First-principles data

Q: What does DFT (PBEsol) give for Cu₃TiZn₄ [P4/mmm]?
A: The atomic volume is 13.0 Å3/atom.

Task: estimate the optB88-vdW result for As₃In₄N [R3m] ((0001) in-plane biaxial strain of -2.4%).
Answer: atomic volume 25.6 Å3/atom

Task: estimate the HSE06 hybrid DFT result for In₃SbSe₂ [I4/mmm].
Answer: atomic volume 26.1 Å3/atom

Task: estimate the PET-OMat-S (machine-learned potential) result for calcium peroxide [Immm] ((100) in-plane biaxial strain of -1.5%).
Answer: atomic volume 12.9 Å3/atom

Task: estimate the r2SCAN meta-GGA result for CoPt2Cu [Pmmm].
Answer: atomic volume 13.5 Å3/atom

Q: What does DFT (PBEsol) give for ScZrRuCo [F-43m]?
A: The atomic volume is 15.8 Å3/atom.

Task: estimate the r2SCAN meta-GGA result for K4SSe [P4/mmm].
Answer: atomic volume 35.8 Å3/atom

Q: What does r²SCAN+D3(BJ) give for CuLiO [I4/mmm]?
A: The atomic volume is 11.0 Å3/atom.
As measured, CuLiO (I4/mmm) has a volume of 11.50 Å³/atom (diffraction).

Task: estimate the PET-OMat-S (machine-learned potential) result for Ge₂Ti₂VZr [P4mm].
Answer: atomic volume 16.8 Å3/atom

Task: estimate the DFT (PBEsol) result for Ba₄BiCl₅ [Immm].
Answer: atomic volume 36.9 Å3/atom

Q: What does HSE06 hybrid DFT give for IrRuY [Imma] ((001) in-plane biaxial strain of +1.5%)?
A: The atomic volume is 17.7 Å3/atom.

Task: estimate the HSE06 hybrid DFT result for GeV₅ [Cmmm] (at 10 GPa).
Answer: atomic volume 12.6 Å3/atom

Task: estimate the MACE-MPA-0 (machine-learned potential) result for CaTiIr2 [P4/mmm].
Answer: atomic volume 17.6 Å3/atom

Task: estimate the AM05 result for HfPt2O6 [P-31m].
Answer: atomic volume 11.3 Å3/atom

Q: What does PET-MAD-S 1.6 (machine-learned potential) give for hexagonal zinc sulphide (uniaxial strain ε = -1.2% along [11-20])?
A: The atomic volume is 19.5 Å3/atom.
In experiments on unstrained ZnS (P63mc), the volume is 19.81 Å³/atom (diffraction).

Q: What does HSE06 hybrid DFT give for Zr2AuAg [Cmmm] (remark: doubtful: it relaxed to a cell whose proportions differ from the given one's by over 8%)?
A: The atomic volume is 19.7 Å3/atom.